First-principles data

crystal  symmetry  case  method  remark  result  experiment
Ta3Os2RuFe3Zn3  Imm2  -  PET-OMat-S (machine-learned potential)  -  B_0 207 GPa  -
HfSe2  No. 166  -  HSE06+D3  doubtful: two programs disagree under rev-vdW-DF2  calculated energy gap 1.06 eV  HfSe2 (P-3m1): band gap = 1.0 eV (295 K, scanning tunnelling spectroscopy)
LaYPt2  No. 38  -  PET-MAD-S 1.6 (machine-learned potential)  -  mean atomic volume 23.6 A^3/atom  -
CoPtGe2Si2  No. 166  -  GGA-PBEsol  -  elastic constant C33 204.1 GPa; elastic constant C44 40.12 GPa; directionally averaged bare plasma frequency 4.789 eV; free-carrier plasma energy in the ab plane 4.996 eV; ħω_p,c 4.344 eV; orientationally averaged ρλ figure of merit 17.44 10⁻¹⁶ Ω m²  -
Ag2CdGeS2Te2  No. 42  -  r2SCAN meta-GGA  without LO-TO splitting  ω_max(Γ) 322 1/cm  -
NiP  No. 63  fixed MoP cell  GGA-PBEsol  without LO-TO splitting  ω_max(Γ) 213 1/cm  -
AlSb  F-43m  -3.6% biaxial strain in the (001) plane  GGA-PBEsol  -  strain energy 20.70 meV atom⁻¹; average in-plane normal stress (+ tensile, − compressive) -3.244 GPa  -
HfThBr8  I-4m2  on the lattice of HfThCl8  GGA-PBEsol  -  calculated energy gap 2.34 eV  -
In3Al4P4Sb3  No. 160  -  PET-OMat-S (machine-learned potential)  without LO-TO splitting  ω_max(Γ) 401 1/cm  -
LaTlSe2  No. 194  -  r2SCAN meta-GGA  -  mean atomic volume 32.4 A^3/atom  -
Al3P2As  No. 21  at p = 4.5 GPa  r2SCAN0  -  calculated E_g^dir 2.932 eV  -
Al2PSb  Pmc21  at 6 GPa  r2SCAN meta-GGA  -  longest Al–X distance (X = first-shell neighbor) 2.599 Å; volumetric change -7.046 %  -
Ga5As4P  No. 44  -  MACE-MPA-0 (machine-learned potential)  -  formation energy -0.37 eV atom⁻¹  -
Sr3AlPO3  No. 194  -  SevenNet-0 (machine-learned potential)  -  B_0 40 GPa  -
TlBiSe2  No. 160  -  HSE06 hybrid DFT  -  calculated E_g^dir 0.848 eV  -
C49 HfSi2  -  biaxially strained by +1.5% in the (010) plane, cell otherwise fixed  PET-OMat-S (machine-learned potential)  without LO-TO splitting  ω_max(Γ) 395 1/cm  -
Pb5Se4Te  No. 166  (0001) plane strained biaxially by -2%  SevenNet-0 (machine-learned potential)  -  mean atomic volume 30.6 A^3/atom  -
BaSrPH  No. 186  -  PET-OMat-S+D3(BJ) (machine-learned potential)  -  mean atomic volume 28.0 A^3/atom  -
ZrPt2S3Se3  P3m1  -  DFT-LDA  doubtful: it includes the strain energy of another functional's geometry  formation energy -0.80 eV atom⁻¹  -
L12-ordered Ni3Co  -  (001) plane strained biaxially by +1.6%  HSE06 hybrid DFT  doubtful: the cells may be in different spin or electronic states, so their differences needn't come from the stated change  magnetization M 1.20 μB/atom  unstrained Co0.25Ni0.75 (alloy, Fm-3m): saturation moment per atom = 0.89 μB
Y2ScInN4  No. 123  biaxially strained by -1.5% in the (001) plane, cell otherwise fixed  BEEF-vdW  without LO-TO splitting  ω_max(Γ) 480 1/cm  -
Au6InSn  No. 225  -  GGA-PBEsol  -  B_0 134 GPa  -
HgSnS2  R-3m  -  vdW-DF-C09  -  formation energy -0.55 eV atom⁻¹  -
CdTe  -  -  GW (G0W0@r2SCAN)  -  calculated energy gap 1.55 eV  band gap = 1.49 eV (zincblende, 298 K, direct)